CrF5 (Pbcm): theory against experiment

Formation energy: calculated: r²SCAN+rVV10 -2.438 eV/atom; rVV10 -2.336 eV/atom; r²SCAN+U+rVV10 -2.287 eV/atom | expt.: -1244 kJ/mol, or -2.149 eV per atom (formation enthalpy, give or take 0.021, at 298 K, from gas-phase and heterogeneous equilibria)